Calculated properties

- Ga6AlN3As4 (Imm2), +3.38% shear strain between [010] and [001]: GGA-PBEsol calculated energy band gap 0.00 eV
- W3VS2Se4Te2 (No. 156): rev-vdW-DF2 DOS near EF (about ±0.4 eV) 0.238 states/eV per atom, spin polarisation of the electronic states near the Fermi level -12.73 %, largest atomic spin magnetic moment 0.808 μB
- TaTiRu2 (No. 123): LDA (VWN) DOS near EF (about ±0.2 eV) 1.073 states/eV per atom, mean Fermi speed 3.091 10⁵ m/s
- In3Ga4BP8 (No. 156): PET-OMAD-S (machine-learned potential) (remark: without LO-TO splitting) highest Γ-point phonon frequency 675 1/cm
- Mn3Cu2Ag3 (No. 71): r²SCAN formation energy 0.07 eV per atom
- C8H6Br4 (No. 2): rVV10 volume per atom 14.3 Å3/atom [expt.: volume = 14.70 Å³/atom (100 K, diffraction)]
- Mg5ZnSTe5 (P3m1): r²SCAN density 3.836 g/cm^3, mean nearest-neighbour (NN) spacing 2.669 Å, cell parameter a 4.434 Å, lattice constant c 21.79 Å, avg. NN distance at the Mg site (4 neighbors) 2.729 Å
- BaSrIn2 (No. 160): GGA-PBEsol (remark: without LO-TO splitting) highest Γ-point phonon frequency 140 1/cm
- NbMoSi (No. 62): GGA-PBEsol volume per atom 15.2 Å3/atom
- FeSi-type CrSi, biaxially strained by +3% in the (111) plane: r²SCAN cell parameter a 4.619 Å, density 5.407 g/cm^3, mean nearest-neighbour (NN) spacing 2.312 Å, minimum distance from Cr to its nearest neighbors 2.269 Å, first-shell Cr bond distance (max.) 2.941 Å, lattice strain perpendicular to the (111) planes -2.057 % [expt.: unstrained CrSi (P213): density = 5.43 g/cm³ (pycnometry); unstrained CrSi (cubic B20, P213): a = 4.629 Å (X-ray diffraction)]
- Cu2ZnSi2 (No. 12): DFT-LDA DOS near EF (about ±0.2 eV) 0.292 states/eV per atom
- Mo7Co (Im-3m): r²SCAN volume per atom 15.2 Å3/atom
- Sb2RuFeO6 (No. 8): MACE-MPA-0 (machine-learned potential) (remark: doubtful: it relaxed to a cell whose proportions differ from the given one's by over 8%; without LO-TO splitting) highest Γ-point phonon frequency 623 1/cm
- Fe2ClI5 (Amm2): optPBE-vdW DOS near EF (about ±0.2 eV) 0.802 states/eV per atom, spin polarisation of the electronic states near the Fermi level 46.83 %, largest atomic spin magnetic moment 3.313 μB
- ZnSnAsP (I212121), +1.2% uniaxial strain along [100]: GGA-PBEsol calculated minimum direct band gap 0.278 eV
- Ag2HgGeSe2Te2 (No. 1): PET-OMAD-S (machine-learned potential) polycrystalline transverse sound velocity 1.179 km s⁻¹, Debye temperature ΘD from the average sound velocity 129.7 K